Experimentally, InSe (phase not stated) has an electron mass of 0.143 m_e. At the r²SCAN+rVV10 level, monoclinic InSe [C2/m] shows an electron effective mass m* of 0.26 m_0. At the r2SCAN level, SrGa4O7 [C2/c, #15] shows an electron effective mass m* of 0.38 m_0. According to r²SCAN+rVV10, BaPbS2 [Pm, #6] has an electron effective mass m* of 0.30 m_0. In the lab, Tl3SbS3 (R3m) shows an electron mass of 0.12 m_e (10 K, from exciton line shapes in wavelength-modulated reflection). At the r2SCAN level, Tl3SbS3 [R3m] shows an electron effective mass m* of 0.58 m_0. At the r²SCAN+D4 level, Cu3I2Cl [Imm2, #44] shows an electron effective mass m* of 0.23 m_0. At the r2SCAN level, Th2PON [Amm2] shows an electron effective mass m* of 0.53 m_0. At the r2SCAN level, Ba2TaSbO6 [R3, #146] shows an electron effective mass m* of 1.36 m_0. At the r2SCAN level, Ba4Hf3PoO12 [P4/mbm, #127] shows an electron effective mass m* of 0.53 m_0. According to r2SCAN, Al2O3 [Cmc21, #36] has an electron effective mass m* of 0.46 m_0. At the r²SCAN+rVV10 level, Cd3Te2Br2 [P-4m2, #115] shows an electron effective mass m* of 0.16 m_0. At the r2SCAN level, CuBe2GaSe4 [I-4] shows an electron effective mass m* of 0.33 m_0. At the r²SCAN+rVV10 level, BaHfN2 [P4/nmm] shows an electron effective mass m* of 0.32 m_0. According to r2SCAN, Pb2GaNbO6 [R3m, #160] has an electron effective mass m* of 1.46 m_0. According to r2SCAN, clinopyroxene CaZnGe2O6 [C2/c, #15] has an electron effective mass m* of 0.36 m_0. At the r2SCAN level, ThAgAsO [P4/nmm, #129] shows an electron effective mass m* of 0.23 m_0. According to r2SCAN, CdZnGe2O6 [P21/c] has an electron effective mass m* of 0.30 m_0. According to r²SCAN+D4, AlTe6I3 [R-3c, #167] has an electron effective mass m* of 0.58 m_0. According to r2SCAN, SnSe [Pnma] has an electron effective mass m* of 0.17 m_0. According to r2SCAN, Be4P2Te [I-4m2, #119] has an electron effective mass m* of 0.32 m_0. According to r2SCAN, GaAl2N3 [Cmc21, #36] has an electron effective mass m* of 0.30 m_0. According to r2SCAN, Ca6GeN2Se [Cmmm, #65] has an electron effective mass m* of 0.31 m_0. At the r2SCAN level, Si4CH3Cl [P3] shows an electron effective mass m* of 0.34 m_0. According to r2SCAN, double perovskite Cs2InSbCl6 has an electron effective mass m* of 0.39 m_0. According to r2SCAN, BaCdS2 [Pnma, #62] has an electron effective mass m* of 0.34 m_0. At the r2SCAN level, LuCuS2 [P3m1, #156] shows an electron effective mass m* of 0.75 m_0. According to r²SCAN+rVV10, ThTe2Br2 [C2/m, #12] has an electron effective mass m* of 0.27 m_0. According to r2SCAN, Tl2Si2O7 [C2/m, #12] has an electron effective mass m* of 0.33 m_0. At the r2SCAN level, AuCrSeS [R3m, #160] shows an electron effective mass m* of 0.68 m_0. At the HSE06 with spin-orbit coupling where it matters level, Ca5Sb2O2 [P4/mmm, #123] (carriers: both) shows an electron effective mass m* of 0.26 m_0. According to r2SCAN, LiGaAs2O7 [C2] has an electron effective mass m* of 0.39 m_0. When AgI (phase not stated) is measured, the electron mass is 0.53 m_e (weighted average over directions). According to r²SCAN+rVV10, AgI [Cmcm, #63] has an electron effective mass m* of 0.22 m_0. According to r²SCAN+D4, Sb3AsO2S4 [P21, #4] has an electron effective mass m* of 0.48 m_0.